DFT results

AlGa2P2Sb (Cm, monoclinic), under biaxial strain of +1% in the (100) plane / AM05 / volume 23.2 Å³/atom
sphalerite-type CdSe / LDA / volume 27.2 Å³/atom; vs observed: CdSe (P63mc): volume = 28.05 Å³/atom (diffraction)